Relaxed structures from a DFT study of HfS2 (P-3m1) with Ta on 4.17% of the Hf sites (6.2×10²⁰ cm⁻³); bulk layered crystal, periodic array of neutral dopants, at the undoped r2SCAN+rVV10 lattice

They can include metastable forms, forms that only their symmetry keeps from distorting, and reference structures, such as a clean host or a free molecule. Many lattices were held, and may come from another functional.

A doped cell (23 Hf, 48 S and 1 Ta atoms, net moment 0.9 μB), relaxed in r2SCAN+rVV10 on the undoped crystal's lattice:
72
Lattice="0 0 11.7602 0 12.5762 0 -10.8913 -6.2881 0" pbc="T T T"
Hf -9.083 -3.156 0
Hf -5.446 -3.144 0
Hf -7.261 0 0
Hf -3.617 0 0
Ta 0 0 0
Hf -5.446 3.144 0
Hf -1.809 3.132 0
Hf -9.083 3.156 0
Hf -7.274 6.288 0
Hf -3.63 6.288 0
Hf 0 6.288 0
Hf -1.809 9.444 0
S -7.267 -4.196 1.438
S -9.078 -1.058 1.43
S -5.435 -1.045 1.43
S -1.761 -1.017 1.428
S 0 2.033 1.428
S -7.269 2.103 1.43
S -3.624 2.093 1.438
S -5.456 5.243 1.43
S -1.813 5.23 1.43
S -9.13 5.271 1.428
S -3.623 8.391 1.43
S 0 8.391 1.438
S -9.076 -5.24 4.447
S -7.261 -2.096 4.447
S -3.63 -2.096 4.446
S -9.076 1.048 4.447
S -5.446 1.048 4.447
S -1.815 1.048 4.447
S -7.262 4.193 4.446
S -3.631 4.192 4.447
S 0 4.191 4.446
S -5.446 7.336 4.447
S -1.815 7.336 4.447
S 0 10.48 4.447
Hf -9.076 -3.143 5.88
Hf -5.446 -3.144 5.88
Hf -7.261 0 5.88
Hf -3.631 0 5.88
Hf 0 0 5.88
Hf -9.076 3.143 5.88
Hf -5.446 3.144 5.88
Hf -1.816 3.145 5.88
Hf -7.26 6.288 5.88
Hf -3.63 6.288 5.88
Hf 0 6.288 5.88
Hf -1.816 9.432 5.88
S -7.262 -4.193 7.314
S -9.076 -1.048 7.313
S -5.446 -1.048 7.313
S -1.815 -1.048 7.313
S -7.261 2.096 7.313
S -3.63 2.096 7.314
S 0 2.096 7.313
S -9.076 5.24 7.313
S -5.446 5.24 7.313
S -1.815 5.24 7.313
S -3.631 8.384 7.313
S 0 8.385 7.314
S -9.13 -5.271 10.332
S -7.269 -2.103 10.33
S -3.624 -2.093 10.323
S -5.435 1.045 10.33
S -1.761 1.017 10.332
S -9.078 1.058 10.33
S -7.267 4.196 10.323
S -3.623 4.185 10.33
S 0 4.185 10.323
S -5.456 7.333 10.33
S -1.813 7.347 10.33
S 0 10.543 10.332

A doped cell (23 Hf, 48 S and 1 Ta atoms, net moment 1 μB), relaxed in r2SCAN+rVV10 on the undoped crystal's lattice:
72
Lattice="0 0 11.7602 0 12.5762 0 -10.8913 -6.2881 0" pbc="T T T"
Hf -5.445 -3.143 0
Hf -7.231 0.002 0
Hf -3.566 0.002 0
Ta 0 0.001 0
Hf -9.071 3.143 0.017
Hf -5.446 3.146 0
Hf -7.325 6.29 0
Hf -3.66 6.29 0
Hf 0 6.29 0
Hf -1.821 9.431 0.017
S -7.276 -4.191 1.43
S -9.076 -1.061 1.423
S -5.432 -1.045 1.426
S 0 2.026 1.409
S -7.26 2.101 1.441
S -3.615 2.097 1.43
S -5.46 5.243 1.426
S -1.815 5.228 1.423
S -9.128 5.254 1.444
S -3.631 8.389 1.441
S 0 8.386 1.442
S -1.764 11.542 1.444
S -7.259 -2.097 4.446
S -9.076 1.048 4.448
S -5.445 1.047 4.447
S -1.815 1.045 4.445
S -7.263 4.19 4.448
S -3.632 4.191 4.446
S 0 4.191 4.443
S -9.076 7.333 4.445
S -5.446 7.335 4.447
S -1.815 7.336 4.448
S -3.628 10.479 4.448
S 0 10.477 4.451
Hf -9.076 -3.145 5.876
Hf -7.26 -0.001 5.88
Hf -3.631 -0.001 5.88
Hf -9.076 3.142 5.884
Hf -5.446 3.143 5.88
Hf -1.815 3.143 5.876
Hf -7.261 6.287 5.88
Hf -3.631 6.287 5.88
Hf 0 6.286 5.88
Hf -5.446 9.431 5.88
Hf -1.815 9.43 5.884
Hf 0 12.575 5.88
S -7.263 -4.193 7.312
S -9.076 -1.051 7.311
S -5.445 -1.05 7.313
S -1.815 -1.048 7.315
S -7.259 2.094 7.314
S -3.628 2.095 7.312
S 0 2.096 7.309
S -9.076 5.24 7.315
S -5.446 5.239 7.313
S -1.815 5.237 7.311
S -3.632 8.382 7.314
S 0 8.382 7.317
S -9.128 -5.25 10.317
S -7.26 -2.097 10.32
S -5.432 1.048 10.334
S -1.763 1.038 10.317
S -9.076 1.064 10.338
S -7.276 4.195 10.33
S -3.631 4.191 10.32
S 0 4.194 10.318
S -5.459 7.336 10.334
S -1.815 7.352 10.338
S -3.615 10.483 10.33
S 0 10.553 10.351
Hf -9.071 -3.139 11.744
Hf -1.82 3.149 11.744
